Computed values

In the lab, PbFCl (tetragonal, P4/nmm) at ambient pressure shows a density of 7.05 g/cm³ (298 K). In the lab, PbFCl (matlockite, P4/nmm) at ambient pressure shows a = 4.11, c = 7.233 Å.
Q: What does DFT-r2SCAN give for matlockite (PbFCl) (at 4 GPa)?
A: The lattice parameter a is 4.036 Å, the lattice constant c is 7.066 Å, the density ρ is 7.548 g/cm^3, the mean nearest-neighbour (NN) spacing is 2.678 Å, the shortest Pb nearest-neighbour distance is 2.501 Å and the d_max from Pb to its first coordination shell is 2.501 Å.

Q: What does DFT-PBE give for KLiMn₂O₄ (Pmm2) (remark: doubtful)?
A: The reciprocal of the direction-averaged inverse hole effective mass is 1.178 m₀.

Task: estimate the DFT-PBEsol result for ZrTi₅N₆ (C2/m) (+2.4% uniaxial strain along [010]).
Answer: volume per atom 10 A^3/atom

Measurements on BiCuSeO (P4/nmm) find a = 3.926, c = 8.918 Å (ZrCuSiAs-type tetragonal, ceramic, 300 K, XRD Rietveld refinement) and a density of 8.9 g/cm³ (298 K, theoretical density from unit cell).
Task: estimate the DFT-PBE result for BiCuSeO (P4/nmm).
Answer: lattice parameter a 3.955 Å, lattice constant c 9.098 Å, density ρ 8.576 g/cm^3, mean nearest-neighbour (NN) spacing 2.440 Å, shortest Cu nearest-neighbour distance 2.528 Å and d_max from Cu to its first coordination shell 2.797 Å

Task: estimate the DFT (LDA) result for HfTe2 (P-3m1) (on the lattice of PdTe2).
Answer: computed electronic band gap 0.0 eV

Task: estimate the DFT-r2SCAN result for Cu2Sc3GaO8 (R-3m).
Answer: computed electronic band gap 0.0 eV

As measured, Mg3P2 (Ia-3) has a formation enthalpy of -464.6 kJ/mol (298 K, relative to white phosphorus).
Q: What does DFT-r2SCAN give for magnesium phosphide (Pn3̄m)?
A: The heat of formation is -0.6 eV atom⁻¹.

Task: estimate the r2SCAN+D3(BJ)-ATM result for SnHfNb2S8 (P3m1).
Answer: volume per atom 21 A^3/atom

Task: estimate the DFT-r2SCAN result for Nb4GeC3 (P-43m).
Answer: volume per atom 16 A^3/atom

As measured, SrSnO3 (Pnma) has a band gap of 3.93 eV.
Task: estimate the HSE06@PBE result for strontium stannate (Imma).
Answer: computed electronic band gap 3.0 eV

Q: What does DFT-r2SCAN give for Mg3Zn2O5 (R-3m) (-1% uniaxial strain along [1-100])?
A: The computed electronic band gap is 3.1 eV.

Q: What does DFT-r2SCAN give for Na₂SnAs₂ (Ibam)?
A: The electron effective mass m* is 0.54 m₀.

Q: What does DFT-PBEsol give for Cd₃Hg₂Se₅ (I4̄m2) (-1.2% biaxial strain in the (110) plane)?
A: The strain along the (110) plane normal is 1.750 %.

Q: What does rSCAN give for beta-chromium phosphate (-3% biaxial strain in the (001) plane) (remark: not the ground state)?
A: The net magnetization is 0.5 μ_B/atom.

Task: estimate the PBE0@PBE result for HfSnO₄ (Cmmm) (+1.6% biaxial strain in the (100) plane).
Answer: computed minimum direct energy gap 4.466 eV

As measured, Nb (Im-3m) at ambient pressure has a volume of 18.07 Å³/atom (diffraction).
Q: What does EAM (force field) give for bcc niobium (at 4 GPa)?
A: The volume per atom is 18 A^3/atom.

Task: estimate the TPSS result for CoNi₂Al₆ (P3̄m1).
Answer: average DOS within approximately ±0.2 eV of the Fermi level 0.556 states/eV per atom

Task: estimate the DFT-PBE result for a sheet of WSeTe (+1% biaxial strain in its plane).
Answer: reciprocal of the direction-averaged inverse hole effective mass 0.502 m₀, ΔE vs. the undeformed cell 2.528 meV atom⁻¹ and mean in-plane 2D stress (positive = tensile) 1.163 N/m

Task: estimate the DFT-PBE result for Sn₃GeSi₂N₈ (Pm).
Answer: heat of formation -0.1 eV atom⁻¹

Task: estimate the MACE-MPA-0 (machine-learned potential) result for Pb₅STe₄ (C2/m).
Answer: volume per atom 34 A^3/atom

Q: What does DFT-PBEsol give for SnHfO₃ (I4/m)?
A: The volume per atom is 16 A^3/atom.

Task: estimate the DFT-PBE result for ScRh₆C₂S₂ (Pm) (on the lattice of ScRh6C2Se2).
Answer: average DOS within approximately ±0.4 eV of the Fermi level 0.595 states/eV per atom

Q: What does DFT-r2SCAN give for WRu₂Al (Fm3̄m)?
A: The volume per atom is 14 A^3/atom.

Q: What does DFT-r2SCAN give for nickel monoaluminide (P4/nmm)?
A: The average DOS within approximately ±0.2 eV of the Fermi level is 0.550 states/eV per atom and the average Fermi velocity is 5.189 10⁵ m/s.

Q: What does PET-MAD-S 1.6+D3(BJ) (machine-learned potential) give for K5CuS3 (P-62m)?
A: The heat of formation is -1.1 eV atom⁻¹.

Task: estimate the PET-MAD-S 1.6 (machine-learned potential) result for Sn₃SiSe₈ (C2/m).
Answer: volume per atom 25 A^3/atom

As measured, unstrained GaPO4 (P3121) has a band gap of 7.1 eV.
Q: What does HSE06@PBE give for alpha-GaPO4 (P3121) (+2.4% biaxial strain in the (0001) plane)?
A: The computed electronic band gap is 6.2 eV.

Task: estimate the MACE-MPA-0+D3(BJ) (machine-learned potential) result for HgZnTe₂ (P3m1) (on the lattice of CdZnTe2) (remark: without LO-TO splitting).
Answer: highest Γ-point phonon frequency 168 cm-1

Q: What does DFT-PBEsol give for MoCrSi₂ (P2₁) (-2.4% biaxial strain in the (001) plane) (remark: doubtful)?
A: The net magnetization is 0.0 μ_B/atom.

Task: estimate the SCAN result for B2 TiCo (-1.5% uniaxial strain along [111]) (remark: doubtful).
Answer: average DOS within approximately ±0.2 eV of the Fermi level 1.427 states/eV per atom and average Fermi velocity 3.052 10⁵ m/s

Q: What does DFT-r2SCAN give for MgCd₂Zn₃O₆ (Cm)?
A: The lattice parameter a is 12.36 Å, the b is 3.342 Å, the lattice constant c is 7.932 Å, the density ρ is 5.655 g/cm^3, the mean nearest-neighbour (NN) spacing is 2.009 Å and the lattice angle β of the conventional cell is 104.1 degrees.

When MnPtSb (F-43m) is measured, the volume is 19.86 Å³/atom (diffraction).
Q: What does DFT-PBE give for MnPtSb (F4̄3m)?
A: The volume per atom is 20 A^3/atom.